First-principles data

DFT (PBE) run on cubic PdTe2 (palladium ditelluride) (Pa-3) finished: volume per atom = 24.9 Å^3/atom; vs experiment: PdTe2 (P-3m1): volume = 23.90 Å³/atom (113 K, diffraction)
DFT (PBEsol) run on ScTaO4 (I-4m2), -3% uniaxial strain along [100] finished: volume per atom = 13.0 Å^3/atom
DFT-LDA run on hcp hafnium finished: volume per atom = 20.9 Å^3/atom; vs experiment: volume = 22.35 Å³/atom (diffraction)
vdW-DF-cx run on orthorhombic NiPtCo2 (Pmmm) finished: volume per atom = 11.8 Å^3/atom